First-principles data

According to r²SCAN+rVV10, rhombohedral Hg₇Zn₈MnSe₈S₈ (R3m, rhombohedral) has a bulk modulus B_0 of 65 GPa.

According to DFT-r2SCAN, trigonal Hf₂Bi₂N (hafnium bismuth nitride) (P3̄m1, trigonal) has a calculated density of 11.95 g/cm³, an atomization energy per atom of 5.24 eV per atom and an electronic DOS g(E_F) of 0.40 per eV per atom.

According to DFT-r2SCAN, trigonal Ca₆Sc₂O₉ (calcium scandium oxide) (P3̄1m, trigonal) has a magnetic moment of 0.0 μB per atom.

At the DFT-HSE06 level, orthorhombic GaI₃ (gallium iodide) (Cmc2₁, orthorhombic) shows a theoretical direct gap E_g^dir of 3.36 eV and a theoretical band-gap energy (incl. SOC) of 2.92 eV.

At the DFT-r2SCAN level, LiPt (Cmcm) shows a magnetic moment of 0.0 μB per atom.

At the r²SCAN+U+rVV10 level, rhombohedral NiCr₂O₇ (nickel chromium oxide) (R3̄, rhombohedral) (remark: the magnetic order is undecided) shows a largest site-resolved magnetic moment of 1.66 μ_B, a magnetization of 0.16 T and an E(lowest non-FM order) − E(FM) of -0.2 meV per magnetic atom.

At the DFT-r2SCAN level, orthorhombic Zr₂Re₇N₁₄ (zirconium rhenium nitride) (C222₁, orthorhombic) shows a bulk modulus B_0 of 229 GPa.

At the DFT-r2SCAN level, the (130) surface of C49 TiSi2 (Cmcm) shows a surface energy γ of 1.7 J/m2.

At the r²SCAN+rVV10 level, Sr9Bi2Te6 (P-31m) shows a V/N of 40 Å^3/atom.

According to DFT-r2SCAN, Li3Zn4NbS8 (P-4) has a bulk modulus B_0 of 49 GPa.

According to r²SCAN+rVV10, tetragonal Cu₄Ga₃AlTe₈ (copper gallium aluminum telluride) (P4̄, tetragonal) has a theoretical E_g of 0.9 eV. In the lab, CuAl0.25Ga0.75Te2 (alloy, I-42d) shows a band gap of 1.34 eV (nanostructure).

According to r²SCAN+rVV10, monoclinic Ga₂Al₂GeSb₂Te (C2, monoclinic) has a V/N of 28 Å^3/atom.

At the DFT-r2SCAN level, YSiBO5 (P21/c) shows a calculated density of 4.10 g/cm³, an energy relative to the most stable decomposition products of 3 meV per atom and an atomization energy per atom of 6.89 eV per atom.

At the DFT-r2SCAN level, orthorhombic Sr₂Ta₂O₇ (strontium tantalum oxide) (Cmcm, orthorhombic) shows a r2SCAN high-frequency relative permittivity of 4.13.

According to DFT-r2SCAN, Ti4PdZnGa10 (P4/mmm) has an E_form of -0.4 eV per atom.

At the HSE06+D3 level, orthorhombic Ba₃Ca(PF₆)₈ (Fmm2, orthorhombic) shows a magnetic moment of 0.0 μB per atom.

According to DFT-HSE06, K4BeAs2 (R-3m) has a theoretical direct gap E_g^dir of 1.63 eV and a theoretical band-gap energy (incl. SOC) of 1.56 eV.

At the DFT-r2SCAN level, monoclinic Ti₅Re₂O₁₄ (titanium rhenium oxide) (P2₁/c, monoclinic) shows a largest site-resolved magnetic moment of 0.79 μ_B, a magnetization of 0.00 T and an E(lowest non-FM order) − E(FM) of -140 meV per magnetic atom.

At the DFT-PBEsol level, monoclinic NaLaMgTeO₆ (P2₁, monoclinic) shows a V/N of 12 Å^3/atom.

At the DFT-PBEsol level, tetragonal CaN₄ (calcium nitride) (I4₁/amd, tetragonal) shows a V/N of 16 Å^3/atom.

At the r²SCAN+rVV10 level, the (021) surface of Rb2CdO2 (Pbcn) shows a surface energy γ of 0.5 J/m2.

According to r²SCAN+U+rVV10, Mn5MoO13 (P-3) has an exfoliation energy normalised by in-plane area of 10.6 meV Å⁻².

According to DFT-r2SCAN, LaIrIn (P63/mmc) has a calculated density of 10.20 g/cm³, an energy relative to the most stable decomposition products of 165 meV per atom, an atomization energy per atom of 5.09 eV per atom and an electronic DOS g(E_F) of 0.78 per eV per atom.

At the r²SCAN+rVV10 level, hexagonal NbSe₂ (niobium selenide) (P6₃/mmc, hexagonal) shows a largest site-resolved magnetic moment of 0.44 μ_B, a magnetization of 0.00 T, a modulus of the electron spin polarization P(E_F) of 0.00 % and an E(lowest non-FM order) − E(FM) of -5 meV per magnetic atom.